Computed values

| crystal | symmetry | case | theory | remark | formation energy [eV per atom] | expt. |
|---|---|---|---|---|---|---|
| CsKAgBiI6 | F-43m | - | PET-OMAD-S (machine-learned potential) | - | -0.9 | - |
| silver copper chloride (Ag₃Cu₂Cl₅) | C2/m, no. 12 | - | PBEsol | - | -0.4 | - |
| Cd₄Zn₂SeSTe₄ | C2, no. 5 | - | r2SCAN | - | -0.6 | - |
| TeSe₅ | P1, no. 1 | - | PBE | doubtful: it relaxed to a cell whose proportions differ from the given one's by over 8% | 0.0 | - |
| SnGeSTe | R3m | - | PET-OMAD-S (machine-learned potential) | - | -0.3 | - |
| Bi₃Sb₃Se₄Te₅ | Cm, no. 8 | - | MACE-MPA-0+D3(BJ) (machine-learned potential) | - | -0.3 | - |
| γ-TiCu | - | - | PBEsol | - | -0.1 | formation enthalpy -22.25 kJ/mol (calorimetry) |
| ordered Al₀.₅Ga₀.₅Te₀.₅Se₀.₂₅S₀.₂₅ | - | nanosheet | PET-OMAD-S+D3(BJ) (machine-learned potential) | - | -0.3 | - |
| Na₂ReI₃Br₃ | - | nanosheet | r2SCAN | doubtful: it includes the strain energy of another functional's geometry | -1.0 | - |
| intermetallic Cr₃Ga | Pm3̄n, no. 223 | - | PBEsol | - | -0.1 | formation enthalpy -47.2 kJ/mol (powder, 298 K, direct synthesis calorimetry) |
| Ba2SrCa3Hg4 | Pm | - | MACE-MPA-0 (machine-learned potential) | - | -0.4 | - |
| romarchite (tin(II) oxide) | - | - | r2SCAN+D3(BJ) | doubtful: it includes the strain energy of another functional's geometry | -1.4 | formation enthalpy -285.8 kJ/mol (romarchite) |